Within DFT-PBE, Ca2ZrTiO6 [Pmm2] (on the lattice of Pb2ZrTiO6) (remark: without LO-TO splitting) is found to have a top zone-centre optical mode of 716 cm^-1.
LaGeAlTiO6 [F-43m] was studied in DFT-PBE (remark: without LO-TO splitting), where its top zone-centre optical mode equals 809 cm^-1.
Mn7FeNi8 [Fmmm] was studied in PET-OMat-S (machine-learned potential) (remark: without LO-TO splitting), where its top zone-centre optical mode equals 266 cm^-1.
Ge5Si [Imm2] (-1% uniaxial strain along [100]) was studied in PET-MAD-S 1.6 (machine-learned potential) (remark: without LO-TO splitting), where its top zone-centre optical mode equals 387 cm^-1.
Within rev-vdW-DF2, ordered Si0.5Ge0.5C [P-6m2] (-2.25% biaxial strain in the (10-10) plane) (remark: without LO-TO splitting) is found to have a top zone-centre optical mode of 941 cm^-1.
CuAlTe2 (copper aluminum ditelluride) [R-3m] was studied in PET-OMAD-S (machine-learned potential) (remark: without LO-TO splitting), where its top zone-centre optical mode equals 245 cm^-1.
GaNbC2 [P63mc] (+3% biaxial strain in the (11-20) plane, other dimensions held) was studied in DFT-PBEsol (remark: without LO-TO splitting), where its top zone-centre optical mode equals 757 cm^-1.
Within DFT (LDA), chalcopyrite copper gallium diselenide (-1.6% biaxial strain in the (001) plane) (remark: without LO-TO splitting) is found to have a top zone-centre optical mode of 260 cm^-1. Measurements on unstrained CuGaSe2 (I-42d) find a highest zone-centre phonon of 257 cm⁻¹ (polarised infrared reflectivity).
Within DFT-PBE, La2O3 [P-3m1] (+2.4% biaxial strain in the (10-10) plane) (remark: without LO-TO splitting) is found to have a top zone-centre optical mode of 426 cm^-1. Experimentally, unstrained La2O3 (P-3m1) has a highest zone-centre phonon of 408 cm⁻¹ (single crystal, Raman spectroscopy).
ZnSe (zinc selenide) [P6_3mc] (on the lattice of ZnS) was studied in DFT-PBEsol (remark: without LO-TO splitting), where its top zone-centre optical mode equals 278 cm^-1. Measurements on unstrained ZnSe (zinc blende, F-43m) find a highest zone-centre phonon of 205 cm⁻¹ (powder, 300 K, Raman scattering).
Within PET-OMAD-S (machine-learned potential), VHfCN [R3m] (remark: without LO-TO splitting) is found to have a top zone-centre optical mode of 684 cm^-1.
ordered W0.5Mo0.5O3 [P4/nmm] was studied in DFT-PBE (remark: without LO-TO splitting), where its top zone-centre optical mode equals 1029 cm^-1.
Nb6WC2P5 [P3m1] was studied in PET-OMAD-S (machine-learned potential) (remark: without LO-TO splitting), where its top zone-centre optical mode equals 568 cm^-1.
Within DFT-PBEsol, vacancy-ordered double perovskite cesium hexabromoplatinate (remark: without LO-TO splitting) is found to have a top zone-centre optical mode of 231 cm^-1.
Within rev-vdW-DF2, CaSnO2 [P4mm] (remark: without LO-TO splitting) is found to have a top zone-centre optical mode of 457 cm^-1.
Within PBE+D3(BJ), Sb2S3 (antimony trisulfide) [R-3m] (+0.75% biaxial strain in the (0001) plane) (remark: without LO-TO splitting) is found to have a top zone-centre optical mode of 284 cm^-1.
rhombohedral graphite (carbon) [R-3m] was studied in rev-vdW-DF2 (remark: without LO-TO splitting), where its top zone-centre optical mode equals 1553 cm^-1. Experimentally, C (diamond, Fd-3m) has a highest zone-centre phonon of 1332 cm⁻¹ (single crystal, Raman).
Cs3Sb (cesium antimonide) [Fm-3m] (at 2 GPa) was studied in DFT (LDA) (remark: without LO-TO splitting), where its top zone-centre optical mode equals 96 cm^-1.
GdTiO2S [P4/mmm] was studied in MACE-MPA-0 (machine-learned potential) (remark: without LO-TO splitting), where its top zone-centre optical mode equals 449 cm^-1.
In2GaAsSb2 [P3m1] was studied in optB88-vdW (remark: without LO-TO splitting), where its top zone-centre optical mode equals 206 cm^-1.
Within PW91, rock-salt ZrN [Fm-3m] (remark: without LO-TO splitting) is found to have a top zone-centre optical mode of 480 cm^-1.
AlIn3As4 [P-43m] was studied in DFT (r2SCAN) (remark: without LO-TO splitting), where its top zone-centre optical mode equals 328 cm^-1.
Mo3SnSe8 [Pmm2] was studied in GFN1-xTB (tight binding) (remark: doubtful: it relaxed to a cell whose proportions differ from the given one's by over 8%; without LO-TO splitting), where its top zone-centre optical mode equals 276 cm^-1.
Zn3SSe2 [I-4m2] was studied in DFT-PBEsol (remark: without LO-TO splitting), where its top zone-centre optical mode equals 295 cm^-1.